{"formula": "alpha-Si₃N₄", "sg": "P31c, #159", "case": "[0001]–[112̄0] shear strain: +2.25%", "xc": "r²SCAN+D3(BJ)-ATM", "computed smallest direct gap [eV]": 5.350, "observed": "unstrained Si3N4 (P31c): optical gap 5.6 eV (powder, diffuse reflectance edge)"}
{"formula": "BaAgBi", "sg": "P6₃/mmc, #194", "xc": "r²SCAN", "volume [Å³ per atom]": 34, "observed": "volume 32.17 Å³/atom (293 K, diffraction)"}
{"formula": "SnO", "sg": "Pmn2₁, #31", "xc": "r²SCAN+rVV10", "remark": "doubtful", "lattice constant c [Å]": 4.001}
{"formula": "YTeO", "sg": "Cmce, #64", "xc": "SevenNet-l3i5 (machine-learned potential)", "formation energy [eV per atom]": -2.3}
{"formula": "PtAg5", "sg": "P-62m", "xc": "r²SCAN", "phonon-limited resistivity at 300 K [μΩ cm]": 3}
{"formula": "CrVO4-type InPO₄", "xc": "M05-2X", "computed smallest direct gap [eV]": 8.524}
{"formula": "Li₂InAsS₄", "sg": "I4̄2m, #121", "xc": "GGA-PBEsol", "electron effective mass [electron masses]": 0.68}
{"formula": "Ba₃In₄O₉", "sg": "R3̄, #148", "xc": "mTASK", "computed smallest direct gap [eV]": 3.195}
{"formula": "half-Heusler ZrIrSb", "case": "(001) in-plane biaxial strain of -1.2%", "xc": "r²SCAN", "energy relative to the unstrained cell [meV/atom]": 5.373, "mean in-plane stress, positive in tension [GPa]": -3.402}
{"formula": "PbCd2SeTe2", "sg": "Cm", "case": "-1.5% uniaxial strain along [010]", "xc": "GGA-PBEsol", "lowest optical phonon at the zone centre (negative if imaginary) [cm⁻¹]": 19.53, "mean electronic relative permittivity": 8.690, "long-wavelength refractive index (mean over directions)": 2.948}
{"formula": "Nb₃Pd", "sg": "Cmmm, #65", "xc": "GGA-PBEsol", "electron-phonon coupling constant λ": 0.591, "electrons' mean free path at 300 K [nm]": 4.960}
{"formula": "YZn3Ru2", "sg": "Cmmm", "xc": "r²SCAN", "lowest optical phonon at the zone centre (negative if imaginary) [cm⁻¹]": 31.28}
{"formula": "Zr₃In", "sg": "Pmmm, #47", "xc": "PET-OMat-S (machine-learned potential)", "remark": "without LO-TO splitting", "highest zone-center phonon [cm⁻¹]": 175}
{"formula": "Nb6WPt", "sg": "I4/mmm", "xc": "RPA@r²SCAN", "formation energy [eV per atom]": -0.2}
{"formula": "InGa₂AlP₄", "sg": "I4̄, #82", "xc": "revPBE0", "remark": "doubtful: it includes the strain energy of another functional's geometry", "energy of mixing from In3AlP4 and Ga3AlP4 in the I-42m structure [meV/atom]": 9.439}
{"formula": "Sc2Se3", "sg": "R-3c", "xc": "OFR2", "hole mass (harmonic mean over directions) [m_e]": 0.323}